Calculated properties

Compound; Space group; lab value; Method; Incompressibility [GPa]
CoTa₂F₁₂·2H₂O; P-1; -; r2SCAN+U+rVV10; 19
Gd₂GaTaO₇; Imma; -; r²SCAN; 193
Mn5Ga3Ge2; Cmcm; -; r²SCAN; 62
VSe₂; Pnnm; VSe2 (1T trigonal, P-3m1): bulk modulus = 46.5 GPa (300 K, high-pressure powder x-ray diffraction); r2SCAN+rVV10; 78